First-principles data

DFT (r2SCAN) predicts that Ag2S (Cmcm) has a theoretical band gap Eg of 1.49 eV. When Ag2S (P21/c) is measured, the band gap is 1.0 eV (diffuse reflectance spectroscopy).
DFT (r2SCAN) gives Cr1 Ge1 Mn1 Rh1 (F-43m) a net spin moment of 0.39 Bohr magnetons per atom.
DFT (r2SCAN) gives K1 Li1 Mg1 O2 (C2/m) a shortest Li–O distance of 1.92 angstrom, a shortest Mg–O distance of 1.96 angstrom and a shortest K–O distance of 2.87 angstrom.
DFT (r2SCAN) predicts that Ir3 Zr4 (R-3m) has a DOS at EF with SOC of 0.55 per eV per atom and an E_coh with spin-orbit coupling of 6.75 eV per atom.
r2SCAN+U gives Fe1 Mg30 Mn1 O32 (P4/mmm) a distance to the convex hull of 6 meV per atom and a theoretical density of 3.74 g/cm³.
DFT (r2SCAN) predicts that Ag1 Au3 La2 Zn4 (P-4m2) has a 5d orbital population per La atom (occupied states) of 2.4, a normalized first moment of the occupied La 5d projected density of states about EF of -2.37 eV, a 4f orbital population per La atom (occupied states) of 0.2, a normalized first moment of the occupied La 4f projected density of states about EF of -1.78 eV, a 4d orbital population per Ag atom (occupied states) of 9.8 and a normalized first moment of the occupied Ag 4d projected density of states about EF of -5.04 eV.
hybrid DFT (HSE06) gives Co1 Hf6 N4 (Cmcm) a theoretical band gap Eg of 0.00 eV.
hybrid DFT (HSE06) gives Al1 Ga1 Hg1 Se4 (I-4) a theoretical band gap Eg of 2.07 eV.
DFT (r2SCAN) predicts that Cs1 O6 Te1 U1 (Imma) has an electron DOS effective mass of 1.6 m0, a Nc at room temperature of 5e+19 cm⁻³, a CB1–CB2 separation within the CBM spin channel of 0.92 eV, a density of states effective mass of holes of 38 m0, an effective density of states in the valence band at room temperature of 5.9e+21 cm⁻³ and an energy separation to the next valence band of the same spin of 1.63 eV.
r2SCAN+U predicts that Mn6O5F7 (C2) has a net spin moment of 0.00 Bohr magnetons per atom.
DFT (r2SCAN) gives Cu5 Si2 (Cmcm) an ε2^inter(0.5 eV) of 108, an ε2^inter(0.75 eV) of 45, an ε2^inter(1 eV) of 19, an ε2^inter(1.25 eV) of 12, an ε2^inter(1.5 eV) of 7.2 and an ε2^inter(2 eV) of 4.0.
DFT (r2SCAN) gives Ni1 Pt1 Y2 (Amm2) a shortest Ni–Pt distance of 2.66 angstrom and a shortest Y–Ni distance of 2.92 angstrom.